- CaZnSi (P6₃/mmc, no. 194), -0.75% (0001) biaxial strain: PBEsol calculated band gap 0.00 eV
- ordered Ta₀.₅Nb₀.₅Au₄Ag (P4/mmm, no. 123), +1.5% [001] uniaxial strain: SCAN calculated band gap 0.00 eV
- Cu2SiP2 (I-42d): rSCAN calculated band gap 0.00 eV
- Mg₂Pt₉Au (P4/mmm, no. 123): r2SCAN calculated band gap 0.00 eV
- PdAg (Fd3̄m, no. 227): HSE06 calculated band gap 0.00 eV
- Pt₇Ni₅ (Pmm2, no. 25), ε_biax = +2% in the (010) plane, all other strains zero: HSE06 calculated band gap 0.00 eV
- In₆C₃N₂ (R3̄m, no. 166): HSE06 calculated band gap 0.00 eV
- LaCuPb (P6₃mc, no. 186): PBEsol calculated band gap 0.00 eV
- Bi₂O₂S (Pnnm, no. 58), +1.5% (100) biaxial strain: HSE06 calculated band gap 1.70 eV
- BaYAgSe₃ (Cmcm, no. 63), +2% (001) biaxial strain: HSE06 calculated band gap 2.20 eV
- KSbI₄ (C2/m, no. 12): GW (G₀W₀@HSE06) calculated band gap 2.86 eV
- Mn₃Pt (P6₃/mmc, no. 194): HISS calculated band gap 0.00 eV; vs experiment: Mn3Pt (cubic L1_2, Pm-3m): band gap = 0 eV (metallic, no gap)